First-principles data

Within HSE06+D3, YClBr2 (C2/m) (+2.25% biaxial strain in the (001) plane) is found to have an average volume per atom of 36.6 Å3/atom.

Within MS1, Dy<sub>2</sub>CuAu (Fm-3m) is found to have a density of states N(E) averaged over approximately E<sub>F</sub> ± 0.2 eV of 4.212 states/eV per atom, an average Fermi velocity of 0.877 10⁵ m/s, a spin polarization near E<sub>F</sub> of -87.56 % and a maximum atom-resolved spin moment of 4.562 Bohr magnetons.

Within DFT (r2SCAN), SiN<sub>2</sub> (Pa-3) (+1.5% uniaxial deformation along [110], cell otherwise fixed) (remark: without LO-TO splitting) is found to have a highest-frequency Γ mode without LO–TO splitting of 1011 cm^-1.

Within optB86b-vdW, Sr2PdPtSn6 (Amm2) (remark: doubtful: it includes the strain energy of another functional's geometry) is found to have a ΔE<sub>f</sub> of -0.62 eV/atom.

Sr<sub>2</sub>ScWS<sub>3</sub>O<sub>3</sub> (Cm) was studied in vdW-DF-cx (remark: doubtful: a missing or small moment may come from starting with too little spin, or none), where its density of states N(E) averaged over approximately E<sub>F</sub> ± 0.2 eV equals 0.262 states/eV per atom.

Within PBEsol+U, PbSn<sub>2</sub>ZnS<sub>4</sub> (Cm) (-1.5% biaxial strain parallel to (100)) is found to have a computed band gap of 0.87 eV.

MoCo<sub>2</sub> (Immm) (+1% biaxial strain parallel to (001)) was studied in PET-OMat-S (machine-learned potential) (remark: without LO-TO splitting), where its highest-frequency Γ mode without LO–TO splitting equals 218 cm^-1.

Within AM05, Sr3BaS4 (Pm-3m) is found to have a computed band gap of 2.22 eV.

Within DFT (PBEsol), HfSnO<sub>4</sub> (P-42<sub>1</sub>m) (remark: doubtful: two programs disagree under PBEsol) is found to have an orientation-averaged phonon thermal conductivity at 300 K of 18.39 W/m·K, a c-axis lattice thermal conductivity at 300 K of 22.10 W/m·K and an average lattice thermal conductivity of the isotopically pure crystal at 300 K of 18.63 W/m·K.

Mg<sub>3</sub>Zn<sub>4</sub>O<sub>7</sub> (R3m) (+2% biaxial strain parallel to (0001)) was studied in DFT (r2SCAN), where its strain energy E<sub>s</sub> equals 7.624 meV atom⁻¹ and its mean in-plane stress σ<sub>∥</sub> (positive = tensile) equals 5.083 GPa.

Within AM05, B1 AlN (pressure: 10 GPa) is found to have an average volume per atom of 8.0 Å3/atom. Measurements on AlN (P63mc) at ambient pressure find a volume of 10.43 Å³/atom (diffraction).

CuSn2GaO4 (C2/m) was studied in HSE12s, where its average volume per atom equals 14.2 Å3/atom.

Within r2SCAN+D3(BJ)-ATM, CaCu2SiSe4 (I-42m) is found to have a harmonic average of the effective mass of holes over crystal directions of 0.752 m_e.

Within DFT (PBEsol), Mg<sub>5</sub>ZnO<sub>6</sub> (P-4m2) (pressure: 6 GPa) is found to have a lowest ω<sub>opt</sub>(Γ) (< 0 if imaginary) of 120.4 cm^-1, an orientation-averaged phonon thermal conductivity at 300 K of 22.25 W/m·K, a lattice thermal conductivity κ<sub>⊥</sub> (normal to c) at 300 K of 21.37 W/m·K, a c-axis lattice thermal conductivity at 300 K of 24.02 W/m·K and an average lattice thermal conductivity of the isotopically pure crystal at 300 K of 23.19 W/m·K.

Within AM05, Ga2Al3P2As3 (R3m) (remark: doubtful: it includes the strain energy of another functional's geometry) is found to have a ΔE<sub>f</sub> of -0.40 eV/atom.

SrAgI<sub>5</sub>Br (P1) was studied in DFT (PBEsol), where its ΔE<sub>f</sub> equals -0.89 eV/atom.